{"compound": "Fe1 Se2 Tl1", "space_group": "C2/m", "method": "MACE-MPA-0 (machine-learned potential)", "remark": "not the ground state; doubtful: it relaxed to a cell whose proportions differ from the given one's by over 8%", "volume per atom [A^3/atom]": 25.5, "experiment": "volume = 25.75 Å³/atom (diffraction)"}
{"compound": "La2 O5 Te2 Zr2", "space_group": "I4/mmm", "method": "r²SCAN", "calculated energy band gap [eV]": 1.28}
{"compound": "La1 Ni2 Zn5", "system": "slab cut parallel to the (010) plane, around 7 Å in thickness, indices relative to the ordered structure's axes", "method": "SCAN+rVV10", "work function Φ [eV]": 4.07}
{"compound": "(001)-oriented Cd1 Ge2 O6 Sn1 surface", "space_group": "C2/c", "system": "10.5 Å slab", "method": "r²SCAN", "ionization potential [eV]": 5.83}